Computed values

When Tl2SnCl6 (space group Fm-3m) is calculated with PBE (remark: without LO-TO splitting), the highest optical phonon frequency at Γ is 289 1/cm.

When tetragonal rutile O₂Sn is calculated with PBEsol, the volume is 12 Å³ per atom. When it is measured, the volume is 11.92 Å³/atom (diffraction).

When a sheet of Cr3Se4 is calculated with PBEsol, the vacuum work function is 5.1 eV.

We ran WC on trigonal CoCu₂ (space group P3̄m1, trigonal) (constrained to the PtCu₂ lattice) and found that its computed electronic band gap is 0.0 eV.